compound & space group & system & method & remark & result & measured \\
\hline
Si$_{2}$Ta & No. 62 & - & PET-OMat-S (machine-learned potential) & - & ΔH$_{f}$ -0.39 eV atom⁻¹ & Si2Ta (hexagonal, P6222): formation enthalpy = -119.3 kJ/mol \\
rutile-type CuF$_{2}$ & No. 136 & - & HSE & - & largest local spin magnetic moment μ$_{spin}$ 0.856 μ_B & CuF2 (P21/c): ordered moment = 0.75 μB (for Cu, at 1.9 K, by neutron diffraction, on a powder) \\
SrCaGe2O6 & P4/mmm & 1 + 1 superlattice & MACE-MPA-0 (machine-learned potential) & - & volume per atom 11.2 Å3/atom & - \\
PtSi$_{2}$Ti & No. 63 & - & MS-PBEl & doubtful: it includes the strain energy of another functional's geometry & ΔH$_{f}$ -0.62 eV atom⁻¹ & - \\
MnMoIr6 & P-3m1 & 2 + 2 superlattice & PBEsol+DMFT & - & calculated band gap 0.00 eV & - \\
CoMnTi$_{2}$W$_{4}$ & No. 115 & SL with (m, n) = (1, 1) & MACE-MPA-0 (machine-learned potential) & - & volume per atom 14.9 Å3/atom & - \\
InKO$_{2}$ & No. 194 & - & HSE & - & unit cell dimension a 3.309 Å; c lattice constant 12.27 Å; density 5.308 g cm⁻³; nearest-neighbor distance averaged over all atoms 2.345 Å; mean interatomic distance between indium and its 6 nearest neighbouring atoms 2.220 Å & - \\
Nb2CoIrSi2 & P-4m2 & 2 + 2 superlattice & r²SCAN & - & bulk modulus B$_{0}$ 211 GPa & - \\
L12 Co$_{3}$Pt & - & - & RPA@PBEsol & doubtful: it includes the strain energy of another functional's geometry & ΔH$_{f}$ -0.10 eV atom⁻¹ & - \\
HfZrIr3Ni3 & Pmmm & 2 + 2 superlattice & GGA-PBEsol & - & ΔH$_{f}$ -0.62 eV atom⁻¹ & - \\
Ti2Cu5Ni5 & Pmmm & 1 + 1 superlattice & BEEF-vdW & - & density of states within about 0.4 eV of the Fermi energy 0.585 states/eV per atom & - \\
CrFeIr$_{2}$ & No. 25 & - & BEEF-vdW & - & calculated band gap 0.00 eV & - \\
Co2LiGe & Fm-3m & - & GGA-PBEsol & - & volume per atom 10.6 Å3/atom & volume = 11.41 Å³/atom (diffraction) \\
SSeZn$_{2}$ & No. 122 & - & r²SCAN & - & volume per atom 21.1 Å3/atom & - \\
LaN$_{2}$V & No. 123 & - & r²SCAN & - & volume per atom 13.6 Å3/atom & - \\
Cu$_{2}$MgSe$_{4}$Sn & No. 111 & - & r²SCAN & - & ΔH$_{f}$ -0.62 eV atom⁻¹ & - \\